First-principles data

As measured, unstrained In2O3 (cubic bixbyite, Ia-3) has a band gap of 2.7 eV (single crystal, photoemission). GW (G0W0@r²SCAN) gives bixbyite In2O3 (Ia-3) (-1.2% biaxial strain in the (001) plane) a calculated band gap of 2.07 eV.
HSE06 predicts that LaZrNi2Ge2 (P-3m1) has a calculated band gap of 0.00 eV.
PBEsol gives MgSc₂Al (Fm3̄m) (using the MgY₂Al cell parameters) an intrinsic resistivity at 300 K of 31.3 micro-ohm cm.
r²SCAN+D3(BJ)-ATM predicts that Lu₂Pd₂PBiO₂ (P4mm) has a density of states N(E) averaged over approximately E_F ± 0.2 eV of 0.594 states/eV per atom.
PBEsol gives SrHfP2O8 (C2/m) (remark: without LO-TO splitting) a highest-frequency Γ mode without LO–TO splitting of 1185 cm⁻¹.
PET-MAD-S 1.6 (machine-learned potential) gives Zn2Hg4Se5Te (P3m1) (+2% biaxial strain in the (10-10) plane) a lowest Γ-point phonon frequency excluding acoustic modes (imaginary reported as negative) of 18.06 cm⁻¹.
GW (G0W0@HSE06) gives SiSSe (Ima2) (at 4 GPa) a calculated band gap of 3.52 eV.
rigid-ion Morse (force field) predicts that MgSnO₃ (Cmcm) has a volume of 11.0 Å³ per atom.
PBEsol on HSE06 bands + spin-orbit coupling gives hexagonal MoTe₂ a basal-plane electron mobility at room temperature of 143.9 cm²/Vs, a c-axis component of the electron mobility tensor at room temperature of 157.6 cm²/Vs, a μ_n (∥ stress, 300 K) of 143.9 cm²/Vs, an average electron mobility perpendicular to the stress at room temperature of 150.8 cm²/Vs, a directionally averaged hole mobility at room temperature of 94.08 cm²/Vs and a basal-plane hole mobility at room temperature of 115.9 cm²/Vs.
PBEsol predicts that Ta₂WVC₄ (Pmm2) has a lowest Γ-point phonon frequency excluding acoustic modes (imaginary reported as negative) of 116.8 cm⁻¹, an electron-phonon coupling constant λ of 1.067 and an electron mean free path at room temperature of 1.655 nm.
LDA gives KHBr₂ (R3̄m) (remark: doubtful: it includes the strain energy of another functional's geometry) an E_f of -1.22 eV atom⁻¹.
PET-OMAD-S (machine-learned potential) gives CsCdP (P6̄m2) a G_VRH of 17.60 GPa, a polycrystalline Young's modulus (Hill) of 42.89 GPa, an elastic stiffness constant C11 of 72.18 GPa, an elastic stiffness constant C12 of 27.86 GPa, an elastic stiffness constant C13 of 3.21 GPa and an elastic stiffness constant C33 of 37.39 GPa.
PBEsol gives Na2Sc2S3Te (C2) (remark: doubtful) an electron effective mass of 2.37 m0.
LDA predicts that TaAuAl (P6₃/mmc) (remark: doubtful: it includes the strain energy of another functional's geometry) has an E_f of -0.23 eV atom⁻¹.
PBEsol gives Sr₂Pt₂Si₅Ge (Amm2) a volume of 18.5 Å³ per atom.
mBEEF gives ZrRu₃B (Pm3̄m) an E_f of -0.51 eV atom⁻¹.
PBEsol+DMFT gives Ba2CrO4 (I4/mmm) a largest lasting magnetic moment of any d shell in the paramagnetic regime of 1.867 μB, a largest equal-time local magnetic moment of any d shell of 2.319 μB and a QP mass enhancement of 3.574.
MS2 gives RuCu₂Ag (P3m1) (remark: doubtful: it includes the strain energy of another functional's geometry) an E_f of 0.29 eV atom⁻¹.
r²SCAN+rVV10 gives Ni₆InSn₅ (R32) (remark: doubtful) an energy relative to the composition-weighted average of NiSn and NiIn in their P63/mmc forms of -6.997 meV/atom.
r²SCAN+D3(BJ) predicts that LaZnAs (P6₃/mmc) has a volume of 22.1 Å³ per atom.
optB88-vdW gives CuTe2S (Cm) a calculated band gap of 0.00 eV.
HSE12s gives MgHfPtZn (F4̄3m) a bulk elastic modulus of 129 GPa.
RPA@PBEsol gives TiRuNiAl (F4̄3m) (remark: doubtful: it includes the strain energy of another functional's geometry) an E_f of -0.66 eV atom⁻¹.
HSE06 gives SrCaSn2N4 (P4mm) a lowest Γ-point phonon frequency excluding acoustic modes (imaginary reported as negative) of 48.96 cm⁻¹.